First-principles data

α-germanium(II) selenide, 2D form, 2L; r²SCAN; ionization potential 4.69 eV; vs experiment: GeSe (orthorhombic (GeS-type, Pnma)): ionisation energy = 5.47 eV (photoemission)
orthorhombic tridymite (SiO2) (C2221), (110) surface, 13.1 Å film; GGA-PBEsol; ionization potential 6.46 eV; vs experiment: SiO2 (amorphous): ionisation energy = 9.4 eV
monoclinic In2SeS (P2_1/m, no. 11), 2D form, 2L; PBE+D3(BJ); ionization potential 5.60 eV
CdTiBr3Cl3, sheet; r²SCAN; ionization potential 7.60 eV
zinc monoselenide (ZnSe), (110) facet, 6.0 Å thick film; rev-vdW-DF2; ionization potential 5.80 eV; vs experiment: ionisation energy = 6.82 eV ((110) face)
rhombohedral Na2Li2TeSe (R3m, no. 160), (11-20) facet, 7.1 Å thick film; r²SCAN+D3(BJ); ionization potential 4.81 eV
orthorhombic aluminum orthoniobate (AlNbO4) (Pbcn, no. 60), (010) facet, 11.3 Å thick film; r²SCAN; ionization potential 7.10 eV
rhombohedral InAlO3 (R3m, no. 160), (11-20) facet, 4.9 Å thick film; GGA-PBEsol; ionization potential 6.13 eV
rhombohedral lutetium oxide fluoride (LuOF) (R-3m, no. 166), (0001) facet, 6.2 Å thick film; PBEsol+D3(BJ); ionization potential 6.45 eV
ilmenite-type magnesium metagermanate, (11-20) facet, 7.4 Å thick film; HSE06@PBE; ionization potential 8.39 eV
trigonal HgZnSeTe (P3m1, no. 156), (11-20) facet, 8.6 Å thick film; vdW-DF-cx; ionization potential 5.52 eV
Cd5Se2Te3 (Cm), (010) surface, 6.9 Å film; GGA-PBE; ionization potential 5.41 eV
MgGe3O4, sheet; GGA-PBEsol (remark: doubtful); ionization potential 5.35 eV
monoclinic Hf3S5Se (Cm, no. 8), 2D form, 2L; PBE+D3(BJ); ionization potential 6.04 eV
chalcopyrite CGSe, (110) facet, 8.0 Å thick film; HSE; ionization potential 5.87 eV
tetragonal Mg4SiGe (P4/mmm, no. 123), (101) facet, 14.5 Å thick film; HSE03; ionization potential 3.36 eV
tetragonal Mg2ZnO3 (I4/mmm, no. 139), (001) facet, 19.0 Å thick film; GGA-PBEsol; ionization potential 4.47 eV
FeNiB2 (P21/m), (010) surface, 7.5 Å film; GGA-PBEsol (remark: doubtful); ionization potential 5.36 eV
zuktamrurite (iron diphosphide), (010) facet, 11.2 Å thick film; GGA-PBEsol (remark: doubtful); ionization potential 5.26 eV
CuPt-ordered InGaP2, (11-20) facet, 6.1 Å thick film; GGA-PBE; ionization potential 5.31 eV
1T-SnSe2 (P-3m1), sheet, 4 layers; PBE+D3(BJ); ionization potential 5.85 eV
germanium(IV) oxide (GeO2), film with its surfaces parallel to the (001) planes, approximately 7 Å thick, with Ti on the outermost Ge sites; GGA-PBEsol; ionization potential 5.47 eV
AlBN2, film with its surfaces parallel to the (11-20) planes, slab thickness ca. 8 Å, Miller indices {110} in the underlying cubic lattice, Sc substitution at the outermost Al positions; GGA-PBE; ionization potential 3.16 eV
Bi2Te3, sheet; LAK; ionization potential 5.57 eV